Calculated properties

r2SCAN meta-GGA gives Pd2CaSi [R-3m] a volume of 19.4 Å³/atom. r²SCAN+U gives CrMnLiO3 [C2] a volume of 9.5 Å³/atom. r2SCAN meta-GGA gives NiMn2Ge [P4/mmm] a volume of 13.1 Å³/atom. r²SCAN+rVV10 gives K3Li3P2 [R-3m] a volume of 26.2 Å³/atom. DFT (PBE) gives MnMgGe [P4/nmm] a volume of 19.3 Å³/atom. Measurements on it find a volume of 17.14 Å³/atom (diffraction). r2SCAN meta-GGA gives D019 Al3Y a volume of 19.6 Å³/atom. r²SCAN+U+rVV10 predicts that FeRbCl4 [Cc] has a volume of 30.9 Å³/atom. When FeRbCl4 (Pnma) is measured, the volume is 31.08 Å³/atom (293 K, diffraction). DFT (PBE) predicts that SiC2N4 [P-4n2] has a volume of 20.3 Å³/atom. DFT (PBE) predicts that BiPt2La5 [I4/mcm] has a volume of 30.6 Å³/atom. DFT (PBE) predicts that MgH2P2O5 [Ama2] has a volume of 27.0 Å³/atom. r²SCAN+rVV10 gives NaOH·4H2O [Pm] a volume of 8.0 Å³/atom. r2SCAN meta-GGA predicts that VKO3 [C2/c] has a volume of 15.0 Å³/atom. When VKO3 (Pbcm) is measured, the volume is 15.87 Å³/atom (diffraction). r²SCAN+U gives Cr3AlO6 [R3] a volume of 9.4 Å³/atom. r2SCAN meta-GGA gives Ra2ScNbO6 [Cmm2] a volume of 14.7 Å³/atom. r2SCAN meta-GGA gives Sn2NiZr6 [P-62m] a volume of 21.5 Å³/atom. DFT (PBE) predicts that ScH2 [Pnma] has a volume of 8.8 Å³/atom. Experimentally, ScH2 (Fm-3m) has a volume of 9.12 Å³/atom (diffraction). r2SCAN meta-GGA gives EuSiP2O8 [P-3] a volume of 11.3 Å³/atom. HSE06 hybrid DFT predicts that GaAuI4 [I-4] has a volume of 42.2 Å³/atom. r2SCAN meta-GGA predicts that Ca3P3N7 [C2221] has a volume of 12.5 Å³/atom. r2SCAN meta-GGA predicts that ε-FeSi [P213] has a volume of 10.9 Å³/atom. r²SCAN0 gives AlLiRb2F6 [Fm-3m] a volume of 12.9 Å³/atom. r2SCAN meta-GGA gives Ga4Ca [C2/m] a volume of 19.9 Å³/atom. r2SCAN meta-GGA predicts that TlF3 [Fd-3m] has a volume of 24.3 Å³/atom. Measurements on TlF3 (Pnma) find a volume of 12.40 Å³/atom (diffraction). r2SCAN meta-GGA gives CdMoO7S [P21] a volume of 17.4 Å³/atom. r2SCAN meta-GGA predicts that CaMgSn [F-43m] has a volume of 30.2 Å³/atom. As measured, CaMgSn (Pnma) has a volume of 26.68 Å³/atom (diffraction). r2SCAN meta-GGA predicts that ZrSrN2 [R-3m] has a volume of 14.6 Å³/atom. r²SCAN+rVV10 predicts that HgTlF3 [Pnma] (ISPIN = 1) has a volume of 17.5 Å³/atom. r2SCAN meta-GGA gives Lu5Se4 [R-3m] a volume of 23.4 Å³/atom. r²SCAN+rVV10 gives LuHoS3 [Cmcm] a volume of 21.6 Å³/atom. r2SCAN meta-GGA gives TlScSnS3 [P3m1] a volume of 24.4 Å³/atom. r²SCAN+rVV10 gives ThTeSe [R-3m] a volume of 34.6 Å³/atom. r2SCAN meta-GGA gives FeTlO2 [P1] a volume of 17.3 Å³/atom.